{"formula": "Mn₁₀Fe₁₀B₁₉", "sg": "P1", "xc": "DFT-r2SCAN", "mean atomic volume [Å3/atom]": 8.4}
{"formula": "Ca2IrH5", "sg": "P4/nmm", "xc": "DFT-PBE", "total magnetic moment per atom [μ_B/atom]": 0.00}
{"formula": "RbCr₂Cl₅", "sg": "Cmmm", "xc": "r²SCAN+U+rVV10", "E_form [eV/atom]": -1.58}
{"formula": "Mo₉H₁₁", "sg": "R3̄m", "xc": "DFT-r2SCAN", "compression modulus [GPa]": 251}
{"formula": "KFe2P2", "sg": "I4/mmm", "xc": "DFT-r2SCAN", "maximum on-site magnetic moment [μ_B]": 2.60, "net magnetization [T]": 0.00, "energy of the lowest non-ferromagnetic order relative to the ferromagnetic state [meV per magnetic atom]": -251}
{"formula": "GeO₂", "sg": "I4̄", "xc": "DFT-HSE06", "theoretical direct gap Eg^dir [eV]": 5.95, "observed": "GeO2 (rutile, P42/mnm): band gap = 4.68 eV"}
{"formula": "PbS", "sg": "R3", "xc": "r²SCAN+rVV10", "mean atomic volume [Å3/atom]": 29.3, "observed": "PbS (Fm-3m): volume = 25.91 Å³/atom (150 K, diffraction)"}
{"formula": "Eu₂FeN₂H₂", "sg": "I4/mmm", "xc": "DFT-r2SCAN", "mean atomic volume [Å3/atom]": 11.7}